DFT results

antiperovskite Ca3NBi (Pm-3m, #221); PET-OMAD-S (machine-learned potential); shear modulus (Hill average): 51.30 GPa; Young's modulus (Hill average): 119.2 GPa; elastic constant C11: 124.0 GPa; elastic constant C12: 26.06 GPa; elastic constant C44: 52.92 GPa; Poisson's ratio (Hill average): 0.162
rock salt lead selenide (Fm-3m, #225); DFT (PBEsol); shear modulus (Hill average): 29.43 GPa; Young's modulus (Hill average): 74.66 GPa; elastic constant C11: 135.3 GPa; elastic constant C12: 12.95 GPa; elastic constant C44: 17.16 GPa; Poisson's ratio (Hill average): 0.268; vs observed: shear modulus 25.4 GPa, Young's modulus 64.8 GPa, C11 123.7 GPa (300 K), C12 19.3 GPa (300 K), C44 15.53 GPa (cubic, single crystal, 298 K), Poisson's ratio 0.291 (isotropic average of measured elastic constants)
ordered Cs0.75Rb0.25I (Pm-3m, #221); PET-OMAD-S (machine-learned potential); shear modulus (Hill average): 4.00 GPa; Young's modulus (Hill average): 10.51 GPa; highest zone-centre vibration of the computed cell: 65.51 cm⁻¹; energy of mixing from RbI and CsI in the Fm-3m structure: 4.889 meV/atom; Poisson's ratio (Hill average): 0.313; longitudinal speed of sound in a polycrystal: 1.963 km/s
omega-phase titanium; PET-OMAD-S (machine-learned potential); shear modulus (Hill average): 51.62 GPa; Young's modulus (Hill average): 132.5 GPa; elastic constant C11: 191.8 GPa; elastic constant C12: 78.25 GPa; elastic constant C13: 45.07 GPa; elastic constant C33: 197.4 GPa; vs observed: shear modulus 60 GPa (polycrystal, resonant ultrasound), Young's modulus 152 GPa (polycrystal, resonant ultrasound), C11 178.9 GPa (300 K, measured polycrystal stiffness), C12 90.2 GPa (300 K, measured polycrystal stiffness), C13 60.8 GPa (300 K, measured polycrystal stiffness), C33 228.4 GPa (300 K, measured polycrystal stiffness)
Al4As3N (P-43m, #215); PET-OMAD-S (machine-learned potential); shear modulus (Hill average): 43.92 GPa; Young's modulus (Hill average): 113.1 GPa; highest zone-centre vibration of the computed cell: 480.4 cm⁻¹; energy of mixing from AlAs and AlN in the F-43m structure: 200.2 meV/atom; Poisson's ratio (Hill average): 0.288; Vickers hardness (empirical estimate): 6.631 GPa
CuAu-ordered Ga0.5Al0.5As (P-4m2, #115), -1.2% [001] uniaxial strain; DFT (PBEsol); shear modulus (Hill average): 41.21 GPa; Young's modulus (Hill average): 103.8 GPa; elastic constant C11: 133.9 GPa; elastic constant C12: 28.78 GPa; elastic constant C13: 54.03 GPa
Li2AuGa (F-43m, #216); PET-OMAD-S (machine-learned potential); shear modulus (Hill average): 28.89 GPa; Young's modulus (Hill average): 75.84 GPa; elastic constant C11: 81.38 GPa; elastic constant C12: 60.43 GPa; elastic constant C44: 55.33 GPa; Poisson's ratio (Hill average): 0.312
berndtite (tin disulfide) (P-3m1, #164), at 0.5 GPa; PBE+D3(BJ); shear modulus (Hill average): 25.26 GPa; Young's modulus (Hill average): 62.86 GPa; elastic constant C11: 131.0 GPa; elastic constant C12: 35.34 GPa; elastic constant C13: 18.01 GPa
ordered Mg0.5Cd0.5Te (P3m1, #156); PET-OMAD-S (machine-learned potential); shear modulus (Hill average): 12.07 GPa; Young's modulus (Hill average): 32.72 GPa; elastic constant C11: 54.64 GPa; elastic constant C12: 31.90 GPa; elastic constant C13: 25.96 GPa; elastic constant C33: 62.25 GPa
AuAg2Pd (P-6m2, #187); PET-OMat-S (machine-learned potential); shear modulus (Hill average): 31.34 GPa; Young's modulus (Hill average): 86.23 GPa; elastic constant C11: 163.2 GPa; elastic constant C12: 103.1 GPa; elastic constant C13: 82.01 GPa; elastic constant C33: 181.5 GPa
ordered Sn0.25Si0.75 (P3m1, #156); PET-OMAD-S (machine-learned potential); shear modulus (Hill average): 36.11 GPa; Young's modulus (Hill average): 92.58 GPa; elastic constant C11: 120.5 GPa; elastic constant C12: 48.92 GPa; elastic constant C13: 37.79 GPa; elastic constant C33: 147.3 GPa
TiMoN (I-4m2, #119); PET-OMAD-S (machine-learned potential); shear modulus (Hill average): 105.7 GPa; Young's modulus (Hill average): 273.4 GPa; elastic constant C11: 428.7 GPa; elastic constant C12: 128.6 GPa; elastic constant C13: 165.5 GPa; elastic constant C33: 256.5 GPa
TaNb (Pm-3m); PET-OMAD-S (machine-learned potential); shear modulus (Hill average): 20.14 GPa; Young's modulus (Hill average): 57.98 GPa; highest zone-centre vibration of the computed cell: 196.1 cm⁻¹; energy of mixing from Nb and Ta in the Im-3m structure: 2.625 meV/atom; Poisson's ratio (Hill average): 0.440; longitudinal speed of sound in a polycrystal: 3.800 km/s
SnPb3Te4 (Pm-3m, #221); DFT (PBEsol); shear modulus (Hill average): 28.24 GPa; Young's modulus (Hill average): 70.36 GPa; highest zone-centre vibration of the computed cell: 86.56 cm⁻¹; energy of mixing from PbTe and SnTe in the Fm-3m structure: 5.197 meV/atom; Poisson's ratio (Hill average): 0.246; longitudinal speed of sound in a polycrystal: 3.248 km/s
K2SrC2O6 (R-3m); MACE-MPA-0 (machine-learned potential); shear modulus (Hill average): 19.68 GPa; Young's modulus (Hill average): 50.65 GPa; elastic constant C11: 100.2 GPa; elastic constant C12: 37.20 GPa; elastic constant C13: 20.72 GPa; elastic constant C33: 40.80 GPa
wulfenite (lead molybdate) (I41/a, #88); PET-OMAD-S (machine-learned potential); shear modulus (Hill average): 24.66 GPa; Young's modulus (Hill average): 66.18 GPa; elastic constant C11: 107.0 GPa; elastic constant C12: 66.93 GPa; elastic constant C13: 49.91 GPa; elastic constant C33: 88.76 GPa; vs observed: shear modulus 25 GPa (wulfenite, single crystal, 298 K, isotropic average), Young's modulus 66 GPa, C11 109 GPa (ultrasound velocities), C12 63.2 GPa (single crystal, 293 K), C13 53 GPa (ultrasound velocities), C33 95.2 GPa (experiment of Gabrielyan 1975)